Computed values

| Compound | Symmetry | Functional | Volume [Å³ per atom] | expt. |
|---|---|---|---|---|
| W(N3)6 | P-3 | HSE06+D3 | 15.1 | - |
| strontium cobalt oxide (Sr₂CoO₄) | I4/mmm | r2SCAN meta-GGA | 12.8 | - |
| intermetallic Mn₃Rh₁₃ | Amm2 | r2SCAN meta-GGA | 13.7 | - |
| lutetium niobium nitride (LuNbN₂) | Pnma | r2SCAN meta-GGA | 12.1 | - |
| Sr2CaTeO6 | P21/c | r2SCAN meta-GGA | 13.9 | volume 13.91 Å³/atom (diffraction) |
| mercuric molybdate | P2/c | r2SCAN meta-GGA | 13.0 | HgMoO4 (C2/c): volume 13.58 Å³/atom (diffraction) |
| lithium nickel oxide (Li₂NiO₃) | C2/m | r²SCAN+U | 7.9 | - |
| TiP2O7 | P21 | r²SCAN+U | 13.1 | - |
| Al₂TeS₂ | Cc | HSE06 hybrid DFT | 25.4 | - |
| Ho2Mn2C3 | C2/m | r2SCAN meta-GGA | 13.1 | - |
| M′-neodymium orthotantalate | - | r2SCAN meta-GGA | 13.2 | NdTaO4 (C2/c): volume 13.06 Å³/atom (diffraction) |
| barium calcium germanide (BaCaGe) | Pnma | r2SCAN meta-GGA | 33.3 | - |
| intermetallic LiSrAg₂ | P6₃/mmc | r2SCAN meta-GGA | 24.8 | - |
| Magnéli phase tetravanadium heptoxide | - | HSEsol | 9.8 | volume 10.04 Å³/atom (diffraction) |
| yttrium titanium nitride (Y₂TiN₂) | R3̄m | r2SCAN meta-GGA | 15.7 | - |
| strontium silver silicide (SrAg₆Si₂) | P4/mmm | r2SCAN meta-GGA | 19.0 | - |
| intermetallic Pd₂Au₃In₃ | Pbam | r²SCAN+rVV10 | 17.8 | - |
| magnesium titanium nitride (MgTiN₂) | R3̄m | r²SCANh | 9.7 | - |
| intermetallic ZrBi | Cmcm | rev-vdW-DF2 | 25.1 | volume 24.80 Å³/atom (293 K, diffraction) |
| BaSr2O3 | P-3m1 | r2SCAN meta-GGA | 18.5 | - |
| CaCu5-type LaNi5 | P6/mmm | r2SCAN meta-GGA | 14.0 | volume 14.46 Å³/atom (diffraction) |
| rosiaite-type calcium metaantimonate | - | r2SCAN meta-GGA | 13.4 | volume 13.27 Å³/atom (294 K, diffraction) |
| potassium palladium arsenide (K₂PdAs₂) | Cmcm | r2SCAN meta-GGA | 28.2 | - |
| NbVW2 | Immm | r2SCAN meta-GGA | 15.7 | - |